At the r2SCAN+D3(BJ) level, monoclinic Hf2 S3 Te1 (C2/m) (+1% uniaxial strain parallel to [010]) shows an a of 25.18 Å, a b of 3.742 Å, a c-axis lattice parameter of 6.380 Å, a calculated density of 6.545 g/cm3, a mean nearest-neighbor separation of 2.585 Å and a shortest Hf–neighbor distance in the first coordination shell of 2.523 Å.
At the HSE06 level, tetragonal In2 Mg1 N4 Si1 (I-42m) (+0.8% (001) biaxial strain) shows an a of 4.820 Å, a c-axis lattice parameter of 8.905 Å, a calculated density of 5.427 g/cm3, a mean nearest-neighbor separation of 1.905 Å, a shortest Si–neighbor distance in the first coordination shell of 1.764 Å and a largest Si–ligand distance in the first coordination shell of 1.764 Å.
According to r2SCAN, orthorhombic Hf1 Rh5 (Cmmm) has an a of 3.868 Å, a b of 11.74 Å, a c-axis lattice parameter of 3.868 Å, a calculated density of 13.10 g/cm3, a mean nearest-neighbor separation of 2.703 Å and a shortest Hf–neighbor distance in the first coordination shell of 2.735 Å.
According to r2SCAN, rhombohedral Mo1 Ta7 (R-3m) has an a of 4.637 Å, a c-axis lattice parameter of 22.87 Å, a calculated density of 15.94 g/cm3 and a mean nearest-neighbor separation of 2.813 Å.
In the lab, F1 Lu1 O3 Se1 (P-1) shows a = 6.45, b = 6.846, c = 4.281 Å (295 K, powder X-ray diffraction, on the paper's own axes). According to r2SCAN, triclinic F1 Lu1 O3 Se1 (P-1) (-0.5% (001) biaxial strain) has an a of 4.269 Å, a b of 6.416 Å, a c-axis lattice parameter of 6.829 Å, a calculated density of 5.780 g/cm3, a mean nearest-neighbor separation of 1.850 Å and a shortest O–neighbor distance in the first coordination shell of 1.676 Å.
At the r2SCAN level, tetragonal K1 La1 O6 Sn2 (I-42m) shows an a of 5.671 Å, a c-axis lattice parameter of 8.260 Å, a calculated density of 6.393 g/cm3, a mean nearest-neighbor separation of 2.167 Å, a shortest O–neighbor distance in the first coordination shell of 2.060 Å and a largest O–ligand distance in the first coordination shell of 2.065 Å.
At the HSE06 level, monoclinic C2 Lu2 N4 O1 (C2/c) shows an a of 12.64 Å, a b of 5.783 Å, a c-axis lattice parameter of 5.764 Å, a calculated density of 7.240 g/cm3, a mean nearest-neighbor separation of 1.564 Å and an angle between the a and c axes of the conventional cell of 103.9 deg.
According to r2SCAN, trigonal Ge2 Ir7 Si2 (P3m1) has an a of 4.070 Å, a c-axis lattice parameter of 11.65 Å, a calculated density of 15.37 g/cm3 and a mean nearest-neighbor separation of 2.447 Å.